DFT results

crystal, symmetry, system, lab value, theory, remark, result
α-Sn, -, -, "Sn (alpha-Sn, diamond structure, Fd-3m): highest zone-centre phonon 197 cm⁻¹ (film, Raman spectroscopy)", MACE-MPA-0 (machine-learned potential), without LO-TO splitting, highest zone-center phonon 158 cm-1
HfZrO4, I41/a, -, -, optB88-vdW, -, electron effective mass 0.85 m_e
Ni3Ti-type HfPd3, -, -, volume 15.57 Å³/atom (diffraction), r2SCAN, -, volume 16 Å³/atom
HfSe2, P63/mmc, -, -, PET-MAD-S 1.6 (machine-learned potential), doubtful: it includes the strain energy of another functional's geometry, energy relative to the octahedral (1T) structure 203.9 meV/atom
W2Se3S, -, "2D form, biaxial in-plane strain ε = +2%", -, PBE, -, ionization potential 5.3 eV
CrFeB8, "P2/m, No. 10", -2.4% (001) biaxial strain, -, PBE, -, calculated band gap 0.0 eV
PtNi2, I4/mmm, -, -, MACE-MPA-0 (machine-learned potential), -, lowest optical phonon at the zone centre (negative if imaginary) 125.0 cm⁻¹
ZrCo2, "Fd-3m, No. 227", -, -, r2SCAN, -, density of states within about 0.2 eV of the Fermi level 1.210 states/eV per atom